Simulation summary

Task: estimate the rev-vdW-DF2 result for AgNbHf2 (P4/mmm).
Answer: ΔE_f -0.03 eV per atom

Q: What does MACE-MPA-0 (machine-learned potential) give for Mg3Ba3AsN2H3 (R3)?
A: The ΔE_f is -0.52 eV per atom.

Task: estimate the r²SCAN+rVV10 result for Cu7Si (Fm-3m) (+1% uniaxial strain along [110]).
Answer: DOS near E_F (about ±0.2 eV) 0.257 states/eV per atom, strain energy 0.604 meV per atom and uniaxial normal stress (compression negative) 1.679 GPa

Q: What does SCAN give for Zn6S5O (Pm) (remark: doubtful: it includes the strain energy of another functional's geometry)?
A: The ΔE_mix vs. R3m ZnO and R3m ZnS is 62.12 meV per atom.

Q: What does r2SCAN give for rosiaite-type manganese(II) antimonate?
A: The cell volume per atom is 12.1 Å³/atom.
When it is measured, the volume is 12.16 Å³/atom (298 K, diffraction).

Task: estimate the PET-OMat-S (machine-learned potential) result for W5V3 (Im-3m).
Answer: Hill shear modulus 82.13 GPa, VRH Young's modulus 222.4 GPa, stiffness matrix element C11 388.1 GPa, stiffness matrix element C12 187.0 GPa, stiffness matrix element C44 71.73 GPa and Poisson's ratio (Voigt–Reuss–Hill average) 0.354

Task: estimate the r²SCAN+rVV10 result for MoNb2S6 (R-3) (remark: without LO-TO splitting).
Answer: highest phonon wavenumber at q = 0 (without LO–TO splitting) 410 1/cm

Task: estimate the PBEsol result for Cs6H4IBr (C2/m).
Answer: cell volume per atom 37.1 Å³/atom

Task: estimate the HSE06 result for AuSr (R-3m).
Answer: Debye temperature from elastic constants 116.9 K

Q: What does HSE06 give for MgLaAg2Al (I-4m2) (on the lattice of MgLaCu2Al) (remark: without LO-TO splitting)?
A: The highest phonon wavenumber at q = 0 (without LO–TO splitting) is 314 1/cm.

Task: estimate the MACE-MPA-0 (machine-learned potential) result for cubic double perovskite strontium aluminum niobate (-1% biaxial strain parallel to (110)).
Answer: cell volume per atom 12.0 Å³/atom

Task: estimate the vdW-DF3-opt2 result for LaPt2Al2 (P4/mmm) (remark: without LO-TO splitting).
Answer: highest phonon wavenumber at q = 0 (without LO–TO splitting) 352 1/cm

Task: estimate the HSE06 result for WLuSr2O6 (C2/m).
Answer: DOS near E_F (about ±0.2 eV) 0.300 states/eV per atom, Hill shear modulus 52.50 GPa, VRH Young's modulus 141.7 GPa, Poisson's ratio (Voigt–Reuss–Hill average) 0.350, polycrystalline longitudinal elastic wave velocity v_l 5.431 km s⁻¹ and transverse wave speed c_T in a polycrystalline solid 2.611 km s⁻¹

Task: estimate the r2SCAN result for WPbO3 (Pm-3m).
Answer: cell volume per atom 12.8 Å³/atom

Q: What does LDA give for PtN2O2 (R-3m) (remark: doubtful: it relaxed to a cell whose proportions differ from the given one's by over 8%)?
A: The lowest Γ-point phonon frequency excluding acoustic modes (imaginary reported as negative) is 76.72 1/cm.

Task: estimate the mBEEF result for MoZr2N (Immm).
Answer: DOS near E_F (about ±0.2 eV) 0.689 states/eV per atom and avg. Fermi velocity v_F 3.110 10⁵ m/s

Task: estimate the r2SCAN result for Fe3V (Pm-3m) (uniaxial strain ε = -0.5% along [111]) (remark: doubtful).
Answer: a 3.649 Å, density 7.466 g/cm³, mean nearest-neighbour (NN) spacing 2.568 Å, d_min(V–first shell) 2.568 Å, first-shell V bond distance (max.) 2.593 Å and average lateral strain 0.957 %

Task: estimate the r2SCAN result for Ga2AlZr6N3 (C2/m) (remark: without LO-TO splitting).
Answer: highest phonon wavenumber at q = 0 (without LO–TO splitting) 509 1/cm

Q: What does PBEsol give for Ni2PtPdGeSi (P4mm) (uniaxial strain ε = -2.4% along [110])?
A: The cell volume per atom is 12.8 Å³/atom.

Q: What does r2SCAN give for PbAg2MgS4 (P-42m)?
A: The lowest Γ-point phonon frequency excluding acoustic modes (imaginary reported as negative) is 21.37 1/cm and the κ_lat ⊥ c at 300 K is 1.000 W m-1 K-1.

Q: What does CAM-B3LYP give for Sr2Nb2O7 (C2/m)?
A: The calculated band gap is 8.80 eV.
Experiment gives Sr2Nb2O7 (phase not stated) a band gap of 3.9 eV (indirect, with tail to 3.4 eV, photoelectrolysis quantum efficiency).

Task: estimate the SCAN+rVV10 result for TiAg3 (P63/mmc).
Answer: ΔE_f 0.10 eV per atom

Q: What does SevenNet-0 (machine-learned potential) give for YLaK2O4 (P2/m)?
A: The Hill shear modulus is 36.10 GPa, the VRH Young's modulus is 92.86 GPa, the Poisson's ratio (Voigt–Reuss–Hill average) is 0.286, the polycrystalline longitudinal elastic wave velocity v_l is 5.276 km s⁻¹, the transverse wave speed c_T in a polycrystalline solid is 2.888 km s⁻¹ and the Debye temperature from elastic constants is 367.6 K.

Q: What does PBEsol give for AlNiTa (Imma)?
A: The Debye temperature from elastic constants is 476.1 K.

Q: What does PET-MAD-S 1.6 (machine-learned potential) give for CdRh3 (P63/mmc)?
A: The Hill shear modulus is 21.94 GPa, the VRH Young's modulus is 63.29 GPa, the stiffness matrix element C11 is 202.9 GPa, the stiffness matrix element C12 is 197.3 GPa, the stiffness matrix element C13 is 130.1 GPa and the stiffness matrix element C33 is 332.8 GPa.

Task: estimate the SCAN result for Zr3HfC (Pm-3m).
Answer: DOS near E_F (about ±0.2 eV) 1.104 states/eV per atom

Task: estimate the r2SCAN result for LaBa3 (Cmmm) (fixed Ba3Sr cell).
Answer: DOS near E_F (about ±0.2 eV) 1.566 states/eV per atom, avg. Fermi velocity v_F 2.188 10⁵ m/s, directionally averaged bare plasma frequency 1.942 eV and direction-averaged ρλ 35.78 10⁻¹⁶ Ω m²

Task: estimate the HSE06 result for Au4AgMg2 (I4/mmm) (remark: without LO-TO splitting).
Answer: highest phonon wavenumber at q = 0 (without LO–TO splitting) 245 1/cm

Q: What does HSE06 give for Cu2PdTi (Pmmn) (fixed TiPdAu2 cell)?
A: The calculated band gap is 0.00 eV.

Task: estimate the HSE06 result for hcp Ru (P63/mmc) (+3% uniaxial strain along [0001], other dimensions held).
Answer: lowest Γ-point phonon frequency excluding acoustic modes (imaginary reported as negative) 190.2 1/cm

Task: estimate the PBEsol result for GaScO3 (C2/m).
Answer: lowest Γ-point phonon frequency excluding acoustic modes (imaginary reported as negative) -208.6 1/cm, average high-frequency dielectric constant 4.485 and n_avg (long-wavelength limit, mean over directions) 2.118

Task: estimate the LDA result for PdIn2ClBr3 (Amm2).
Answer: cell volume per atom 28.9 Å³/atom